Calculated properties

compound & symmetry & observed & method & remark & result \\
\hline
CdHg$_{3}$S$_{4}$ & R3m & - & vdW-DF2 & - & elastic stiffness coefficient c$_{44}$ 10.37 GPa; Poisson's ratio (Hill) 0.368; v$_{L}$ (polycrystal) 3.104 km s⁻¹; polycrystalline shear wave velocity 1.417 km s⁻¹; Debye temperature from elastic wave velocities 154.3 K \\
hexagonal-diamond Ge & P63/mmc & Ge (Fd-3m): longitudinal speed of sound = 5.41 km/s, Debye temperature = 374 K (compiled low-temperature limit); Ge (cubic, Fd-3m): Poisson's ratio = 0.278, transverse speed of sound = 3.2 km/s; Ge (diamond, Fd-3m): Vickers hardness = 780 kgf/mm² & r2SCAN & - & elastic stiffness coefficient c$_{44}$ 43.57 GPa; Poisson's ratio (Hill) 0.198; Vickers hardness predicted by an empirical model 8.195 GPa; v$_{L}$ (polycrystal) 5.225 km s⁻¹; polycrystalline shear wave velocity 3.205 km s⁻¹; Debye temperature from elastic wave velocities 371.3 K \\
Co$_{5}$Ni$_{3}$ & I$\bar{4}$m2 & - & MACE-MPA-0 (machine-learned potential) & - & elastic stiffness coefficient c$_{44}$ 152.0 GPa; Poisson's ratio (Hill) 0.275; v$_{L}$ (polycrystal) 6.481 km s⁻¹; polycrystalline shear wave velocity 3.608 km s⁻¹; Debye temperature from elastic wave velocities 538.6 K \\
FeNi$_{2}$Au & R$\bar{3}$m & - & PET-OMat-S (machine-learned potential) & - & elastic stiffness coefficient c$_{44}$ 46.42 GPa; Poisson's ratio (Hill) 0.371; v$_{L}$ (polycrystal) 4.366 km s⁻¹; polycrystalline shear wave velocity 1.980 km s⁻¹; Debye temperature from elastic wave velocities 281.6 K \\
Li$_{4}$Au$_{3}$Sb & I4/mmm & - & PET-MAD-S 1.6 (machine-learned potential) & - & elastic stiffness coefficient c$_{44}$ 29.88 GPa; Poisson's ratio (Hill) 0.296; v$_{L}$ (polycrystal) 3.048 km s⁻¹; polycrystalline shear wave velocity 1.640 km s⁻¹; Debye temperature from elastic wave velocities 215.1 K \\
ScMnRuGe$_{2}$ & I$\bar{4}$m2 & - & MACE-MPA-0 (machine-learned potential) & - & elastic stiffness coefficient c$_{44}$ 53.40 GPa; Poisson's ratio (Hill) 0.342 \\
ScHfSb & P4/nmm & - & PET-OMAD-S (machine-learned potential) & - & elastic stiffness coefficient c$_{44}$ 32.03 GPa; Poisson's ratio (Hill) 0.351; v$_{L}$ (polycrystal) 3.847 km s⁻¹; polycrystalline shear wave velocity 1.841 km s⁻¹; Debye temperature from elastic wave velocities 219.4 K \\
Ca$_{2}$NiGa$_{3}$Al$_{4}$ & P$\bar{4}$m2 & - & PET-OMat-S (machine-learned potential) & doubtful: the cell is unstable against strain in DFT & elastic stiffness coefficient c$_{44}$ 2.81 GPa; Poisson's ratio (Hill) 0.403 \\
P2Se3 & P-3m1 & - & LDA & - & elastic stiffness coefficient c$_{44}$ 9.13 GPa; Poisson's ratio (Hill) 0.291 \\
EuMg2AgSi & I4mm & - & SevenNet-0 (machine-learned potential) & - & elastic stiffness coefficient c$_{44}$ 18.60 GPa; Poisson's ratio (Hill) 0.328; v$_{L}$ (polycrystal) 3.817 km s⁻¹; polycrystalline shear wave velocity 1.933 km s⁻¹; Debye temperature from elastic wave velocities 226.7 K \\
TaNi$_{4}$ & R$\bar{3}$m & - & PET-OMat-S (machine-learned potential) & - & elastic stiffness coefficient c$_{44}$ 69.39 GPa; Poisson's ratio (Hill) 0.350; v$_{L}$ (polycrystal) 4.861 km s⁻¹; polycrystalline shear wave velocity 2.333 km s⁻¹; Debye temperature from elastic wave velocities 336.0 K \\
Rh3Ni5 & I-4m2 & - & PET-OMat-S (machine-learned potential) & - & elastic stiffness coefficient c$_{44}$ 127.5 GPa; Poisson's ratio (Hill) 0.298; v$_{L}$ (polycrystal) 5.536 km s⁻¹; polycrystalline shear wave velocity 2.971 km s⁻¹; Debye temperature from elastic wave velocities 429.8 K \\